[PBEsol] PbMgBiH [#129]: cell volume per atom = 22.4 Å³ per atom
[MACE-MPA-0 (machine-learned potential)] Sr4Bi2O [#139]: cell volume per atom = 32.0 Å³ per atom
[r2SCAN+SOC] Fr6H2BrCl3 [Cm], +3% biaxial strain in the (100) plane: cell volume per atom = 44.0 Å³ per atom
[r²SCAN] Ta3Nb3As3Sb2P [C2], -2.25% biaxial strain in the (001) plane: cell volume per atom = 17.8 Å³ per atom
[PET-OMat-S (machine-learned potential)] BaSr3Hg4In4 [#6]: cell volume per atom = 30.7 Å³ per atom
[HSE06] Ca4Mg [I4/m]: cell volume per atom = 39.4 Å³ per atom
[r2SCAN+D3(BJ)] Rb2ZrBr6 [#225]: cell volume per atom = 33.4 Å³ per atom
[PBEsol] MgZn2In2Se6 [#1], under biaxial strain of -1% in the (100) plane: cell volume per atom = 25.5 Å³ per atom
[LDA] La4GaPS2 [#10]: cell volume per atom = 26.0 Å³ per atom
[LDA] YAgO2 [#194], at a pressure of 4 GPa: cell volume per atom = 15.1 Å³ per atom
[LAK] zinc-blende GaSb [#216], under biaxial strain of +2.4% in the (111) plane: cell volume per atom = 31.9 Å³ per atom
[PBEsol] CdMn4Se4Te [#8] (remark: not the ground state): cell volume per atom = 26.4 Å³ per atom
[PET-MAD-S 1.6 (machine-learned potential)] In6AsSb5 [Pmm2]: cell volume per atom = 33.8 Å³ per atom
[PBEsol] Ra4TeSeF4 [#65]: cell volume per atom = 26.9 Å³ per atom
[r²SCAN] Pb2Cd2S3Te [#8], [010] axis strained uniaxially by +0.8%: cell volume per atom = 25.7 Å³ per atom
[r²SCAN] MgHf2Sn [#123]: cell volume per atom = 21.1 Å³ per atom
[PET-OMAD-S (machine-learned potential)] Hg5S3Te2 [#160]: cell volume per atom = 28.8 Å³ per atom
[vdW-DF-C09] SrCu2O3 [#65], at a pressure of 15 GPa: cell volume per atom = 11.5 Å³ per atom
[AM05] Hf4CN3 [Pmmm]: cell volume per atom = 11.6 Å³ per atom
[HSEsol] SnGe4 [#12]: cell volume per atom = 24.5 Å³ per atom
[MACE-MPA-0 (machine-learned potential)] SrMgCu2 [#166]: cell volume per atom = 23.7 Å³ per atom
[r2SCAN+D4] LiH [#160], under biaxial strain of -3% in the (0001) plane: cell volume per atom = 7.6 Å³ per atom [experiment: unstrained LiH (Fm-3m): volume = 8.45 Å³/atom (diffraction)]
[GFN1-xTB (tight binding)] rutile TiO2 [P42/mnm]: cell volume per atom = 9.3 Å³ per atom [experiment: volume = 10.41 Å³/atom (diffraction)]
[PBEsol] Ti3Mn2Fe [#123], under biaxial strain of -3% in the (001) plane: cell volume per atom = 12.1 Å³ per atom
[PBEsol] RuRh3Al4 [#123]: cell volume per atom = 13.1 Å³ per atom
[PBEsol] CaZn5P4 [#164]: cell volume per atom = 17.4 Å³ per atom
[PET-OMat-S (machine-learned potential)] AgSiP [R3m]: cell volume per atom = 21.0 Å³ per atom
[SevenNet-0 (machine-learned potential)] Sr3CaTe4 [#65]: cell volume per atom = 36.7 Å³ per atom
[PET-MAD-S 1.6 (machine-learned potential)] FrAg3S2 [C2/m] (remark: doubtful: it relaxed to a cell whose proportions differ from the given one's by over 8%): cell volume per atom = 32.1 Å³ per atom
[r2SCAN+SOC] Ga5PAs3Sb [#160]: cell volume per atom = 23.4 Å³ per atom
[r²SCAN] CsRbLi2I4 [Imm2], -1% biaxial strain in the (100) plane: cell volume per atom = 41.2 Å³ per atom
[optPBE-vdW] CaZn2Al2 [#123]: cell volume per atom = 19.6 Å³ per atom